DFT results

SnGe7 (space group Pmm2) | AM05 | average volume per atom: 24.6 Å³/atom
carbon (space group R-3m), started as R-3m (form 2) | MACE-MPA-0 (machine-learned potential) (remark: doubtful: it includes the strain energy of another functional's geometry) | total energy with respect to the R-3m structure (form 1): 0.050 meV atom⁻¹
ScNi5Al7 (space group Imm2) | DFT-PBE | average volume per atom: 13.7 Å³/atom
MoWS2Se2 (space group P3m1) | DFT-r2SCAN (remark: doubtful: it includes the strain energy of another functional's geometry) | ΔH_f: -0.80 eV/atom
In2GaAlO6 (space group P-6m2), -1.5% biaxial strain in the (0001) plane | DFT-PBEsol | average volume per atom: 11.0 Å³/atom
β-PtO2 (space group Pnnm) | DFT (LDA) (remark: doubtful: it includes the strain energy of another functional's geometry) | energy relative to the rutile phase: -41.90 meV atom⁻¹
Si2CGe (space group Cm), -0.5% biaxial strain in the (001) plane | DFT (LDA) | DOS within ~0.2 eV of E_F: 0.387 states/eV per atom
MoSSe (space group P-6m2) | PBE0@PBE | calculated band gap E_g: 1.86 eV; vs experiment: MoSSe (Janus 1H monolayer, P3m1): optical gap = 1.75 eV (monolayer, 77 K, photoluminescence)
WTi3Si4 (space group Pmm2) | DFT-PBE | maximum distance from Ti to its first-shell neighbors: 3.011 angstrom
Mg4TiSnO8 (space group F-43m) | PBE+U | hole conductivity effective mass (directional harmonic mean): 1.034 m_0
Y4Te2Se (space group R-3m) | DFT-PBEsol | density: 5.892 g/cm³ | mean nearest-neighbor separation: 2.960 angstrom | unit-cell edge length a: 4.024 angstrom | c lattice constant: 41.59 angstrom | average distance from the Y site to its first coordination shell: 2.981 angstrom
Si4Ge3C (space group P-43m) | DFT (LDA) | average volume per atom: 17.5 Å³/atom
PdNiZn2 (space group Pmmm) | DFT-PBE | DOS within ~0.2 eV of E_F: 0.284 states/eV per atom | Fermi velocity averaged over the Fermi surface: 7.873 10⁵ m/s
B20 cobalt monosilicide (space group P213), -1% biaxial strain in the (001) plane | GFN1-xTB (tight binding) | lowest zone-center optical phonon frequency (negative if imaginary): 166.2 cm-1
CeNi4Pb (space group Cmmm) | DFT-PBE | ΔH_f: -0.21 eV/atom
NaSn2 (space group I4/mmm) | SevenNet-0 (machine-learned potential) | ΔH_f: -0.15 eV/atom; vs experiment: NaSn2 (phase not stated): formation enthalpy = -20 kcal/mol (298 K)